Se2S (space group P21, No. 4), (001)-plane biaxial strain: -3.6%; r²SCAN+D3(BJ) (remark: doubtful: it relaxed to a cell whose proportions differ from the given one's by over 8%); calculated lowest direct bandgap 1.457 eV
AlSiO3 (space group P-31m, No. 162), (0001) plane strained biaxially by +1.5%, remaining dimensions unchanged; r2SCAN; calculated energy band gap 5.81 eV
C4H11NO2 (space group P21/c, No. 14), P = 3 GPa; HSE06+D3(BJ); calculated energy band gap 7.20 eV
FeWS2Se2 (space group C2/m); r²SCAN+rVV10; average volume per atom 19.4 Å³ per atom
AlAuB4 (space group P6/mmm, No. 191), P = 3 GPa; HSE12s; calculated energy band gap 0.00 eV
Mg2Hg3Te5 (space group I-4m2, No. 119); WC; formation energy per atom -0.41 eV/atom
FePd3Ni4 (space group Immm, No. 71); r2SCAN; average DOS within approximately ±0.2 eV of the Fermi level 0.960 states/eV per atom; spin polarization around the Fermi energy -78.03 %; highest spin magnetic moment among all atomic sites 3.396 Bohr magnetons
magnesium pyroarsenate (space group P-1, No. 2); r2SCAN; average electron effective mass 0.43 m_0
CuHfN2 (space group I41/amd, No. 141); PBEsol; average DOS within approximately ±0.2 eV of the Fermi level 0.421 states/eV per atom
MnTiH6 (space group R-3m, No. 166); r2SCAN; formation energy per atom 0.11 eV/atom
chromium titanium aluminum carbide (space group P63/mmc, No. 194), uniaxial [0001] strain of +2%; PBEsol; lattice parameter along the a axis 2.863 angstrom; length of lattice vector c 18.03 angstrom; crystallographic density Dx 5.265 g cm⁻³; ⟨dNN⟩ 2.104 angstrom; shortest C–neighbor distance in the first coordination shell 1.949 angstrom; longest center-to-vertex distance in the C coordination polyhedron 2.129 angstrom [experiment: unstrained TiCr2AlC2 (P63/mmc): density = 5.04 g/cm³ (ceramic); unstrained TiCr2AlC2 (P63/mmc): a = 2.926, c = 17.867 Å (295 K, powder X-ray diffraction)]
Ni8B3C (space group P422, No. 89), (110)-plane biaxial strain: +2.4%; PBEsol; average DOS within approximately ±0.4 eV of the Fermi level 0.633 states/eV per atom; E(ε) − E(0) 13.13 meV atom⁻¹; half-trace of the in-plane stress tensor (compression negative) 10.04 GPa
Ti8NiHg3 (space group P4/mmm, No. 123); PET-OMat-S (machine-learned potential); arithmetic mean of the Voigt and Reuss shear moduli 39.26 GPa; isotropic Young's modulus in the Voigt–Reuss–Hill (VRH) scheme 104.9 GPa; c11 178.5 GPa; c12 44.52 GPa; c13 99.26 GPa; c33 118.3 GPa
C6H18SSi2 (space group C2/c, No. 15), P = 6 GPa; rVV10; average electron effective mass 0.67 m_0
ScPdSn2 (space group P4/nmm); PET-OMat-S (machine-learned potential) (remark: without LO-TO splitting); maximum zone-center phonon frequency (no LO-TO splitting) 189 cm^-1
TiZrN2 (space group C2/m, No. 12); PBEsol; average volume per atom 10.6 Å³ per atom
Cu2HgSiS4 (space group I-42m), at 6 GPa; PBEsol; average volume per atom 17.7 Å³ per atom
NiAu5 (space group C2/m, No. 12); PET-OMat-S (machine-learned potential) (remark: without LO-TO splitting); maximum zone-center phonon frequency (no LO-TO splitting) 191 cm^-1
GaIn3P3As (space group Pm, No. 6); PBEsol; formation energy per atom -0.22 eV/atom
AgTlVF6 (space group F-43m), -1.5% biaxial strain in the (111) plane; r2SCAN; average volume per atom 17.0 Å³ per atom
BaSiP2O8 (space group C2/m), -1.6% biaxial strain in the (001) plane; HSE06; calculated energy band gap 7.43 eV
Cd2AsCl (space group R3m); PET-OMAD-S (machine-learned potential); lowest Γ-point phonon frequency excluding acoustic modes (imaginary reported as negative) 23.98 cm^-1
Rb2CuNiCl6 (space group P-3m1, No. 164); r2SCAN; lattice parameter along the a axis 6.960 angstrom; length of lattice vector c 5.903 angstrom; crystallographic density Dx 3.392 g cm⁻³; ⟨dNN⟩ 2.622 angstrom; shortest Cl–neighbor distance in the first coordination shell 2.404 angstrom; longest center-to-vertex distance in the Cl coordination polyhedron 2.426 angstrom
Ni3AuC (space group Pm-3m, No. 221), in the unit cell of Ni3AuO; SOGGA; net magnetization 0.12 μ_B/atom
TiPdNi4 (space group F-43m, No. 216); PET-OMat-S (machine-learned potential); formation energy per atom -0.32 eV/atom
TiV2CrC4 (space group R3m), +1.5% biaxial strain in the (0001) plane; GFN1-xTB (tight binding); average volume per atom 8.6 Å³ per atom
Ag5Te2Se (space group C2/c, No. 15), (001)-plane biaxial strain: -1.2%; LDA; calculated energy band gap 0.00 eV
UGeS (space group I4/mmm, No. 139); PBEsol; average volume per atom 18.6 Å³ per atom [experiment: UGeS (P4/nmm): volume = 20.11 Å³/atom (diffraction)]
CaYB2O6 (space group R-3, No. 148); SevenNet-0 (machine-learned potential); arithmetic mean of the Voigt and Reuss shear moduli 29.60 GPa; isotropic Young's modulus in the Voigt–Reuss–Hill (VRH) scheme 79.47 GPa; c11 147.4 GPa; c12 74.71 GPa; c13 62.82 GPa; c33 91.15 GPa
Ti5Ni4Pt (space group P4/mmm, No. 123); EAM (force field) (remark: doubtful: it relaxed to a cell whose proportions differ from the given one's by over 8%; without LO-TO splitting); maximum zone-center phonon frequency (no LO-TO splitting) 268 cm^-1
Ti2NbMoSe8 (space group Cm); HSE06; net magnetization 0.09 μ_B/atom
MnFe11Ir4 (space group Pm-3m, No. 221), (001)-plane biaxial strain: +1.6%; PBEsol; average DOS within approximately ±0.4 eV of the Fermi level 0.993 states/eV per atom; spin polarization around the Fermi energy 8.50 %; highest spin magnetic moment among all atomic sites 2.602 Bohr magnetons; E(ε) − E(0) 5.072 meV atom⁻¹; half-trace of the in-plane stress tensor (compression negative) 4.270 GPa